DFT results

1. orthorhombic Pd3 S1 (Cmcm, No. 63), +3% uniaxial deformation along [100]: HISS DOS near E<sub>F</sub> (about ±0.2 eV) 0.193 states/eV per atom
2. orthorhombic Ge3 S1 Se2 (Amm2, No. 38), biaxially strained by +0.8% in the (001) plane: HSE DOS near E<sub>F</sub> (about ±0.2 eV) 0.042 states/eV per atom
3. cubic In1 Pd3 (Pm-3m, No. 221), +1.6% strain along [111], no Poisson relaxation: HSE DOS near E<sub>F</sub> (about ±0.2 eV) 0.418 states/eV per atom, mean Fermi velocity ⟨v<sub>F</sub>⟩ 6.468 10⁵ m/s
4. monoclinic Ge3 Nb2 Zr2 (C2/m, No. 12): r²SCAN DOS near E<sub>F</sub> (about ±0.2 eV) 0.403 states/eV per atom
5. tetragonal Co1 Ni1 Y2 (P4/mmm, No. 123): LDA (VWN) DOS near E<sub>F</sub> (about ±0.2 eV) 0.704 states/eV per atom, mean Fermi velocity ⟨v<sub>F</sub>⟩ 3.983 10⁵ m/s, electron spin polarization in an energy window around E<sub>F</sub> -7.01 %, largest single-site spin moment (m<sub>max</sub>) 0.546 μB
6. trigonal Fe1 H6 Na1 Rb2 (P-3m1, No. 164): PBEsol+SOC DOS near E<sub>F</sub> (about ±0.2 eV) 0.677 states/eV per atom, largest single-site spin moment (m<sub>max</sub>) 1.099 μB, maximum magnitude of the site-projected orbital moment 0.235 μB
7. hexagonal Al3 O1 (P6<sub>3</sub>22, No. 182): SCAN DOS near E<sub>F</sub> (about ±0.2 eV) 0.279 states/eV per atom
8. tetragonal Cu1 Ga2 Te4 (P-42m, No. 111): rMS-RPBEl DOS near E<sub>F</sub> (about ±0.2 eV) 0.500 states/eV per atom, structural energy difference relative to the Fmm2 form 3.79 meV atom⁻¹
9. orthorhombic Fe1 Mn1 Nb1 (Imma, No. 74), -1% uniaxial deformation along [100]: r²SCAN DOS near E<sub>F</sub> (about ±0.2 eV) 1.204 states/eV per atom, E<sub>strained</sub> − E<sub>unstrained</sub> 1.140 meV atom⁻¹, σ<sub>uniaxial</sub> (tensile > 0) -2.834 GPa
10. monoclinic Fe3 Ni4 Ta2 (C2/m, No. 12): vdW-DF-cx DOS near E<sub>F</sub> (about ±0.2 eV) 0.987 states/eV per atom, electron spin polarization in an energy window around E<sub>F</sub> -38.84 %, largest single-site spin moment (m<sub>max</sub>) 2.038 μB
11. trigonal Ac1 Au1 O6 Te1 (P312, No. 149), constrained to the AcCuTeO<sub>6</sub> lattice: PBEsol+SOC (remark: doubtful: a missing or small moment may come from starting with too little spin, or none) DOS near E<sub>F</sub> (about ±0.2 eV) 0.903 states/eV per atom
12. Hf5Cd4Al (P4/mmm), +0.5% biaxial strain in the (001) plane: HISS DOS near E<sub>F</sub> (about ±0.2 eV) 0.691 states/eV per atom, E<sub>strained</sub> − E<sub>unstrained</sub> 0.306 meV atom⁻¹, direction-averaged in-plane stress σ<sub>ip</sub> (positive for tension) 0.415 GPa
13. MnFe2Al (F-43m): LDA (remark: not the ground state; doubtful: the run may have ended in a false, metastable or unconverged electronic or spin state) DOS near E<sub>F</sub> (about ±0.2 eV) 0.734 states/eV per atom, largest single-site spin moment (m<sub>max</sub>) 1.958 μB
14. trigonal Al2 As1 Ga2 N3 (P3m1, No. 156): LDA DOS near E<sub>F</sub> (about ±0.2 eV) 0.118 states/eV per atom
15. Pd3Co (P63/mmc), +1.5% biaxial strain in the (0001) plane: mBEEF DOS near E<sub>F</sub> (about ±0.2 eV) 1.132 states/eV per atom, electron spin polarization in an energy window around E<sub>F</sub> -78.06 %, largest single-site spin moment (m<sub>max</sub>) 2.277 μB; vs expt.: unstrained Pd3Co (alloy, Fm-3m): ordered moment 2 μB (for Co, neutron diffuse scattering)
16. tetragonal Mn2 Sm1 Sn2 (I4/mmm, No. 139): HSE (remark: not the ground state) DOS near E<sub>F</sub> (about ±0.2 eV) 0.337 states/eV per atom, electron spin polarization in an energy window around E<sub>F</sub> 29.57 %, largest single-site spin moment (m<sub>max</sub>) 5.856 μB
17. tetragonal Cr1 Ra1 S2 (P4/nmm, No. 129), biaxially strained by +3% in the (001) plane: GGA-PBEsol DOS near E<sub>F</sub> (about ±0.2 eV) 0.198 states/eV per atom, electron spin polarization in an energy window around E<sub>F</sub> 86.44 %, largest single-site spin moment (m<sub>max</sub>) 3.452 μB, magnetocrystalline anisotropy K per atom (K > 0 for an easy axis) 0.084 meV atom⁻¹, K<sub>u</sub> 0.535 MJ/m³, orbital magnetic moment of the most magnetic element -0.025 μB
18. tetragonal Fe1 Ru1 Sc4 (I422, No. 97), at 4 GPa: r²SCAN DOS near E<sub>F</sub> (about ±0.2 eV) 0.763 states/eV per atom, G<sub>VRH</sub> 30.03 GPa, polycrystalline Young's modulus (Hill) 82.60 GPa, single-crystal elastic constant C11 164.1 GPa, single-crystal elastic constant C12 98.02 GPa, single-crystal elastic constant C13 69.15 GPa
19. rhombohedral Al5 As2 Bi2 N1 (R3m, No. 160): rev-vdW-DF2 DOS near E<sub>F</sub> (about ±0.2 eV) 0.181 states/eV per atom
20. orthorhombic Hf4 Ti1 V1 (Amm2, No. 38): WC DOS near E<sub>F</sub> (about ±0.2 eV) 1.426 states/eV per atom, electron spin polarization in an energy window around E<sub>F</sub> -20.64 %, largest single-site spin moment (m<sub>max</sub>) 2.006 μB
21. tetragonal Mo5 Ta2 Ti1 (I4/mmm, No. 139), +1.6% strain along [110], no Poisson relaxation: r²SCAN DOS near E<sub>F</sub> (about ±0.2 eV) 0.791 states/eV per atom, E<sub>strained</sub> − E<sub>unstrained</sub> 3.657 meV atom⁻¹, σ<sub>uniaxial</sub> (tensile > 0) 4.931 GPa
22. tetragonal Mo1 V7 (P4/mmm, No. 123), constrained to the Nb<sub>7</sub>Mo lattice: HSE DOS near E<sub>F</sub> (about ±0.2 eV) 1.525 states/eV per atom
23. trigonal Ag2 In2 Mg1 Sr1 (P-3m1, No. 164), biaxially strained by +0.5% in the (0001) plane: r²SCAN DOS near E<sub>F</sub> (about ±0.2 eV) 0.398 states/eV per atom, E<sub>strained</sub> − E<sub>unstrained</sub> 0.465 meV atom⁻¹, direction-averaged in-plane stress σ<sub>ip</sub> (positive for tension) 0.690 GPa
24. monoclinic Ir1 Pd1 Pt2 Si4 (Pm, No. 6), -0.8% uniaxial deformation along [001]: GGA-PBEsol DOS near E<sub>F</sub> (about ±0.2 eV) 0.234 states/eV per atom, E<sub>strained</sub> − E<sub>unstrained</sub> 0.633 meV atom⁻¹, σ<sub>uniaxial</sub> (tensile > 0) -1.699 GPa
25. orthorhombic As3 K2 P1 Ru4 (Amm2, No. 38): r²SCAN DOS near E<sub>F</sub> (about ±0.2 eV) 0.486 states/eV per atom
26. cubic Te (Pm-3m, No. 221): LDA DOS near E<sub>F</sub> (about ±0.2 eV) 0.565 states/eV per atom, mean Fermi velocity ⟨v<sub>F</sub>⟩ 15.65 10⁵ m/s
27. orthorhombic Ag2 Al6 Mo1 Ni1 (Amm2, No. 38): HISS DOS near E<sub>F</sub> (about ±0.2 eV) 0.171 states/eV per atom
28. tetragonal Nb1 Sn2 (I4/mcm, No. 140): r²SCAN DOS near E<sub>F</sub> (about ±0.2 eV) 0.580 states/eV per atom, structural energy difference relative to the Fddd form 40.37 meV atom⁻¹
29. In4Pd2GaAl (P-6m2): mBEEF DOS near E<sub>F</sub> (about ±0.2 eV) 0.382 states/eV per atom
30. cubic H6 Li3 Re1 (Fm-3m, No. 225): r²SCAN DOS near E<sub>F</sub> (about ±0.2 eV) 0.313 states/eV per atom, electron spin polarization in an energy window around E<sub>F</sub> -100 %, largest single-site spin moment (m<sub>max</sub>) 1.896 μB
31. VPd3 (P63/mmc), +0.75% biaxial strain in the (0001) plane: HSE DOS near E<sub>F</sub> (about ±0.2 eV) 0.510 states/eV per atom, electron spin polarization in an energy window around E<sub>F</sub> 52.49 %, largest single-site spin moment (m<sub>max</sub>) 2.060 μB
32. orthorhombic N1 V2 Zr1 (Cmmm, No. 65): LDA DOS near E<sub>F</sub> (about ±0.2 eV) 1.060 states/eV per atom, mean Fermi velocity ⟨v<sub>F</sub>⟩ 2.113 10⁵ m/s